Calculated properties

Ni2CuAl3 (P3m1) | HSE06 | atomic volume: 13.0 Å³ per atom
hexagonal Rb₂NbVS₄ (P6̄m2) | SevenNet-0 (machine-learned potential) | formation enthalpy: -0.99 eV atom⁻¹
rhombohedral Ca₂MgRhO₆ (R3̄), -1.2% (0001) biaxial strain | PBEsol+DMFT (remark: not the ground state) | largest paramagnetic-state d-shell local moment at long times: 1.433 μB | instantaneous d-shell moment (maximum over sites): 2.010 μB
cubic Sc₂RuPd (Fm3̄m) | RPA@r2SCAN | formation enthalpy: -0.79 eV atom⁻¹
tetragonal Nb₄FeIr₃ (I4/mmm) | PBEsol | mass density: 13.74 g/cc | mean nearest-neighbor separation: 2.728 Å | lattice parameter along the a axis: 4.022 Å | c-axis lattice parameter: 15.01 Å | Nb-site bond length averaged over the 14 nearest neighbours: 2.920 Å
tetragonal EuOBr (P4/nmm), +1.6% [001] uniaxial strain | r2SCAN+D3(BJ) | atomic volume: 20.8 Å³ per atom; vs measured: unstrained EuOBr (P4/nmm): volume = 20.57 Å³/atom (diffraction)
tetragonal Li₃MgGa₄ (P4̄m2) | PET-OMAD-S (machine-learned potential) | formation enthalpy: -0.22 eV atom⁻¹
Ti3Pd5 (P4/mmm), +2.4% uniaxial strain along [100], other dimensions held | EAM (force field) | elastic strain energy: 4.425 meV atom⁻¹ | axial stress under uniaxial loading (tensile positive): 3.560 GPa
Zn₂SiO₄ phase II | r²SCAN | atomic volume: 11.4 Å³ per atom; vs measured: Zn2SiO4 (R-3): volume = 12.52 Å³/atom (diffraction)
monoclinic Sn₄Hg₃PbSe₂Te₆ (Pm) | r²SCAN | mean density of states in a window of roughly ±0.4 eV centred on E_F: 0.291 states/eV per atom
tetragonal Sr₂SnGeP₄ (I4̄) | GLLB-SC | electron effective mass: 0.60 m0
orthorhombic C₅H₃I₂N (Fmm2), +0.75% [100] uniaxial strain | rVV10 | hole effective mass m_h* harmonically averaged over directions: 0.956 m0 | elastic strain energy: 0.048 meV atom⁻¹ | axial stress under uniaxial loading (tensile positive): 0.128 GPa
trigonal Cd₃Zn₃Se₅Te (P3m1), +0.8% (0001) biaxial strain | PBEsol | elastic strain energy: 0.765 meV atom⁻¹ | ⟨σ_∥⟩ (tension positive): 0.746 GPa
trigonal KIrO₂ (P3̄m1) | PBEsol (remark: without LO-TO splitting) | ω_max(Γ): 512 cm^-1
tetragonal PbTaNO₂ (P4/mmm) | HSEsol | calculated energy gap: 1.13 eV
trigonal Pb₂W₂S₃Se₅ (P3m1) | LDA | mean density of states in a window of roughly ±0.4 eV centred on E_F: 0.578 states/eV per atom
C6H14P4O4Te2 (P-1) | DD-r2SCANH | calculated direct gap E_g,dir: 1.733 eV
PbBPO5 (P3121), at 1.5 GPa | r²SCAN | calculated direct gap E_g,dir: 5.298 eV
WFe4 (I4/m) | rev-vdW-DF2 (remark: doubtful: it includes the strain energy of another functional's geometry) | formation enthalpy: 0.07 eV atom⁻¹
rhombohedral SrBiFeNbO₆ (R3), -0.75% (0001) biaxial strain | mBEEF | atomic volume: 13.4 Å³ per atom
hcp Ar, at p = 2 GPa | HSE06+D3 | relative volume change: -27.24 %
orthorhombic La₃Fe₂Sn₇ (Cmmm) | SevenNet-l3i5 (machine-learned potential) | atomic volume: 25.6 Å³ per atom
orthorhombic Mg₂HgZnSeTe₃ (Pmm2) | B1WC | calculated energy gap: 1.80 eV
Ba3CaSn2O9 (P-3m1), -2% biaxial strain in the (10-10) plane | vdW-DF2 | atomic volume: 16.1 Å³ per atom
α-WB (I4₁/amd), +4.5% [100] uniaxial strain | r²SCAN | mean density of states in a window of roughly ±0.2 eV centred on E_F: 0.296 states/eV per atom | elastic strain energy: 26.06 meV atom⁻¹ | axial stress under uniaxial loading (tensile positive): 17.31 GPa
Cs2Na2Mg4Sb3As (I4mm) | PET-OMAD-S (machine-learned potential) | incompressibility: 18 GPa
monoclinic Ba₂CaWO₆ (C2/m) | PBEsol | calculated energy gap: 2.90 eV; vs measured: Ba2CaWO6 (I4/m): optical gap = 3.6 eV (at room temperature, from the onset of optical absorption)
tetragonal Ta₈Si (I4/mmm) | MACE-MPA-0 (machine-learned potential) (remark: doubtful: the cell is unstable against strain in DFT) | Voigt–Reuss–Hill shear modulus: 45.21 GPa | VRH Young's modulus: 126.6 GPa | second-order elastic constant C11: 254.4 GPa | second-order elastic constant C12: 223.1 GPa | second-order elastic constant C13: 169.1 GPa | second-order elastic constant C33: 267.8 GPa
monoclinic CoFe₄Ni₃ (C2) | HSE06 (remark: doubtful: it includes the strain energy of another functional's geometry) | formation enthalpy: -0.10 eV atom⁻¹
tetragonal TaCo₃Al₂ (P4/mmm) | PBEsol (remark: without LO-TO splitting) | ω_max(Γ): 382 cm^-1
monoclinic CF₂OS (P2₁/c), -0.75% (010) biaxial strain | r2SCANh | calculated energy gap: 4.66 eV
triclinic C₂₆H₂₆S₂ (P1̄) | rVV10 | hole effective mass m_h* harmonically averaged over directions: 1.935 m0